DFT results

1. hexagonal N (nitrogen) (#194), +4.5% strain along [112̄0], no Poisson relaxation: BEEF-vdW computed smallest direct gap 7.024 eV [measured: N2 (Pa-3): optical gap = 8.5 eV (film, 6 K, VUV absorption)]
2. LuYTa2O8 (P2), on the lattice of LaYTa2O8: r²SCAN computed smallest direct gap 4.817 eV
3. tetragonal Li₂GaAlO₄ (#82): HSEsol computed smallest direct gap 6.081 eV
4. InGa3As4 (I-42m): v2-sregTM computed smallest direct gap 0.540 eV [measured: In0.25Ga0.75As (alloy, F-43m): band gap = 1.18 eV (film, strained on GaAs, optical measurement)]
5. rhombohedral LuScB₂O₆ (#148), uniaxial strain ε = +1% along [0001]: HSE computed smallest direct gap 6.568 eV, energy relative to the unstrained cell 0.470 meV/atom, uniaxial stress, positive in tension 1.417 GPa
6. trigonal Ca₂SF₂ (#164): LDA computed smallest direct gap 3.421 eV
7. normal spinel magnesium aluminate, uniaxial strain ε = +1% along [110]: r²SCAN computed smallest direct gap 6.120 eV
8. Na2AlGaSe4 (I-42m): r²SCAN-L computed smallest direct gap 2.504 eV
9. orthorhombic LiTlCl₂ (#63), (010)-plane biaxial strain: +3%, cell clamped out of plane: HSE computed smallest direct gap 4.791 eV
10. orthorhombic InAl₂As₃ (#44), at 1 GPa: GGA-PBEsol computed smallest direct gap 1.123 eV
11. tetragonal Ag₂CdGeTe₄ (#121), lattice parameters set to Ag₂CdSiTe₄ values: HSE computed smallest direct gap 0.575 eV
12. rhombohedral Sr₂CuO₂Cl (#166): HSE computed smallest direct gap 4.318 eV
13. tetragonal Ga₅PAs₄ (#119): HISS computed smallest direct gap 2.125 eV [measured: GaP0.2As0.8 (alloy, F-43m): band gap = 1.67 eV (polycrystal, 1e+17 carriers per cm³, 300 K, direct, electroreflectance)]
14. monoclinic Lu₂Cu₂S₂TeSe (#8): HSE computed smallest direct gap 1.877 eV
15. orthorhombic LiNaNb₂S₆ (#25): HISS computed smallest direct gap 1.425 eV
16. tetragonal K₂ZnO₂ (#139): DD-r²SCANH computed smallest direct gap 5.148 eV